DFT results

Pd₂PbBi (Cm) was studied in r²SCAN, where its volume equals 21.2 Å³ per atom.
WCo7 (P-6m2) was studied in r²SCAN, where its volume equals 11.1 Å³ per atom.
Within r²SCAN, Mn2Fe3Al4 (I4/mmm) (no spin) is found to have a volume of 11.4 Å³ per atom.
Ba₁₅Hf₁₆GeO₄₈ (R3m) was studied in GGA-PBEsol, where its volume equals 14.4 Å³ per atom.
Cs₂HfO₃ (Cmcm) was studied in r²SCAN, where its volume equals 21.5 Å³ per atom.
Within r²SCAN, Cu₂BeGeS₄ (I4̄2m) is found to have a volume of 17.1 Å³ per atom.
Within r2SCAN+rVV10, UMoO6 (P21/c) is found to have a volume of 15.6 Å³ per atom. When UMoO6 (P21/c) is measured, the volume is 16.21 Å³/atom (diffraction).
Within GGA-PBEsol, YCu₂Zn₉ (I4₁/amd) is found to have a volume of 14.5 Å³ per atom.
Cu₂MnSiTe₄ (I4̄2m) was studied in r2SCAN+rVV10, where its volume equals 26.8 Å³ per atom.
Nb2Mn3Al (P63/mmc) was studied in r²SCAN, where its volume equals 14.8 Å³ per atom.
Within r²SCAN, Ba2Ca4Co6I3 (P-6m2) is found to have a volume of 26.0 Å³ per atom.
MnGa₂ (P4/mmm) was studied in GGA-PBEsol, where its volume equals 14.4 Å³ per atom.
Within r²SCAN, RaV₂O₆ (Pnma) is found to have a volume of 14.3 Å³ per atom.
β-GeS2 (P21/c) was studied in r2SCAN+rVV10, where its volume equals 25.8 Å³ per atom. When it is measured, the volume is 25.78 Å³/atom (diffraction).
Within r²SCAN, K₂MnSe₂ (Ibam) is found to have a volume of 30.1 Å³ per atom. In experiments on it, the volume is 30.44 Å³/atom (diffraction).
Within r²SCAN, Co₃Pd (P6₃/mmc) is found to have a volume of 11.9 Å³ per atom.